{"formula": "CuFe4Ta", "sg": "F-43m", "xc": "DFT-r2SCAN", "volume per atom [Å3/atom]": 12.5}
{"formula": "In7Ba", "sg": "P4/mmm", "xc": "DFT-r2SCAN", "volume per atom [Å3/atom]": 29.8}
{"formula": "gamma-PbCsI3", "sg": "Pnma", "xc": "r2SCAN+rVV10", "volume per atom [Å3/atom]": 46.7, "observed": "volume = 44.39 Å³/atom (293 K, diffraction)"}
{"formula": "IrAgZn6", "sg": "Pmm2", "xc": "DFT-r2SCAN", "volume per atom [Å3/atom]": 14.2}